crystal & space group & case & theory & remark & result & lab value \\
\hline
NbCo$_2$Al (110) surface & P4/mmm, #123 & 3.9 Å thick film & LDA & doubtful: it includes the strain energy of another functional's geometry & specific surface energy 2.61 J m⁻² & - \\
Hf3ZrSi4Se2S2 & Cm & neutral Hf vacancy (next to 4 S, 1 Se and 4 Si), 48-atom cell, from the pure elements & MACE-MPA-0 (machine-learned potential) & - & formation enthalpy 3.76 eV & - \\
Fe$_3$CoPdNi (010) surface & Amm2, #38 & 3.7 Å thick film & r2SCAN+rVV10 & - & electron work function 4.53 eV & - \\
CoNi2Si6 & Immm & neutral Ni vacancy, 36-atom cell, from the pure elements & SCAN & doubtful: it includes the strain energy of another functional's geometry & formation enthalpy 2.76 eV & - \\
YScAl4N6 & Pm & - & PBE & doubtful: it includes the strain energy of another functional's geometry & formation enthalpy -1.42 eV/atom & - \\
TiSi (010) surface & Cmmm, #65 & 10.5 Å thick film & PBE & - & electron work function 3.65 eV & - \\
Al$_2$CS & Cm, #8 & with -1.6% equibiaxial strain parallel to (11-20) in the ordered crystal's frame & PBEsol & - & cell parameter a 5.854 angstrom; b 3.455 angstrom; lattice parameter c 5.930 angstrom & - \\
TaWS2Se2 & P3m1 & neutral S vacancy (next to 3 Ta), 24-atom cell, from the pure elements & PET-MAD-S 1.6 (machine-learned potential) & doubtful: it includes the strain energy of another functional's geometry & formation enthalpy 3.33 eV & - \\
CoTe$_2$ (010) surface & Pnnm, #58 & 15.5 Å thick film & PBEsol & - & avg. NN distance r$_{NN}$ 2.484 angstrom; film thickness (nucleus to nucleus) 14.29 angstrom; minimum distance between any two atoms 2.391 angstrom & - \\
TaAs$_2$ & C2/m, #12 & - & PBEsol & - & minimum distance between any two atoms 2.440 angstrom & - \\
InAl$_2$N$_3$ & Cm, #8 & - & LDA & - & mean bond length at the In site for 4-fold coordination 2.117 angstrom & - \\
β-cristobalite SiO$_2$ & I-42d, #122 & H at the O position, 1/16 substitution & SevenNet-0 (machine-learned potential) & - & substitution energy E$_{sub}$ 6.14 eV & - \\
SnGe$_3$Si$_2$N$_8$ & C2, #5 & neutral Ge-on-Si antisite defect, 28 atoms per supercell, pure elements as reference & SevenNet-l3i5 (machine-learned potential) & - & formation enthalpy 2.38 eV & - \\
SrAg$_2$ & Imma, #74 & - & PET-OMAD-S (machine-learned potential) & - & cell volume per atom 24.5 Å³ per atom & volume = 25.57 Å³/atom (diffraction) \\
SnGe$_2$SSe$_2$ & P3m1, #156 & neutral Sn-on-Ge antisite defect (next to 3 S and 3 Se), 24 atoms per supercell, pure elements as reference & MACE-MPA-0 (machine-learned potential) & - & formation enthalpy -0.37 eV & - \\
BaSr$_2$Zr$_2$SnO$_9$ & Cmmm, #65 & - & r2SCAN & - & formation enthalpy -3.20 eV/atom & - \\
Li$_3$Cu & Pm-3m, #221 & - & PBEsol & - & cell volume per atom 14.7 Å³ per atom & - \\
Li$_4$Cl$_3$Br & R-3m, #166 & - & PBEsol & - & cell volume per atom 17.4 Å³ per atom & - \\
rhombohedral perovskite LaAlO$_3$ (11-20) surface & - & 10.7 Å thick film & PBE0@PBE & - & calculated E$_{gap}$ 6.24 eV & bulk LaAlO3 (rhombohedral perovskite, R-3c): band gap = 5.5 eV (single crystal, 300 K, VUV optical absorption) \\
InAs & - & film with its surfaces parallel to the (110) planes, about 9 Å thick, with antimony in place of the outermost arsenic & HSE03 & - & calculated smallest direct gap 1.151 eV & - \\
AuCu$_3$Sn$_4$ (10-10) surface & P-3m1, #164 & 3.6 Å thick film & PBE & doubtful: it includes the strain energy of another functional's geometry & specific surface energy 0.57 J m⁻² & - \\
monoclinic Cu$_2$SnS$_3$ & - & - & r2SCAN & - & formation enthalpy -0.43 eV/atom & formation enthalpy = -264 kJ/mol, or -0.456 eV per atom (from its formation enthalpy from sulphides) \\
HCdOCl (11-20) surface & P6$_3$mc, #186 & 9.1 Å thick film & LDA & - & electron affinity (EA) 4.52 eV & - \\
beta-Si$_3$N$_4$ & - & neutral Si vacancy, 28-atom simulation cell & r2SCAN & - & maximum atom-resolved spin moment 0.736 μ_B & - \\